Calculations on ordered In0.5Al0.5N (space group R3m) with DFT (PBEsol) yield a frequency of the lowest Γ-point optical mode (negative values denote imaginary frequencies) of 138.6 cm⁻¹.

Calculations on alpha-lithium antimonide (pressure: 3 GPa) with DFT (PBEsol) yield a volume of 17.7 Å^3/atom. Experimentally, Li3Sb (P63/mmc) at ambient pressure has a volume of 19.88 Å³/atom (diffraction).

Calculations on ordered SnS0.2Se0.8 (space group R-3m) (+1% isotropic strain within the (0001) plane) with DFT (PBEsol) yield a strain energy Es of 1.195 meV per atom and a ⟨σ∥⟩ (tension positive) of 0.765 GPa.

Calculations on Mo3VS8 (space group Pmm2) with DFT (PBEsol) yield a density of states within about 0.4 eV of the Fermi energy of 0.240 states/eV per atom.

Calculations on TiSiC2 (space group R3m) (keeping the ZrSiC2 lattice) with DFT (PBEsol) yield a calculated direct band gap of 1.264 eV.

Calculations on Ga2BAs3 (space group Imm2) with DFT (PBE) yield an orientationally averaged effective hole mass (harmonic average) of 0.102 mₑ.

With AM05, we obtain for Na2ReSe4 (space group P-62m) (remark: doubtful: it includes the strain energy of another functional's geometry) an E_f of -0.37 eV per atom.

With PET-OMAD-S (machine-learned potential), we obtain for zinc-blende cadmium selenide (space group F-43m) (pressure: 2 GPa) (remark: without LO-TO splitting) a highest phonon wavenumber at q = 0 (without LO–TO splitting) of 178 cm⁻¹. In the lab, CdSe (zincblende, F-43m) at ambient pressure shows a zone-centre TO phonon of 169 cm⁻¹ (300 K).

Calculations on Pt4AgLiIn2 (space group P4/mmm) (on the lattice of Pt4AgCuIn2) with DFT (PBEsol) yield a density of states within about 0.2 eV of the Fermi energy of 0.263 states/eV per atom.

Calculations on VW4C5 (space group P-6m2) with r2SCAN meta-GGA (remark: doubtful: it includes the strain energy of another functional's geometry) yield an E_f of -0.21 eV per atom.

With DFT (PBE), we obtain for ordered Mg0.75Zn0.25O (space group Pm-3m) a static dielectric constant ε0 of 13.8.

Calculations on BAl2Sb3 (space group P3m1) with DFT-LDA yield a calculated VBM–CBM gap of 0.00 eV.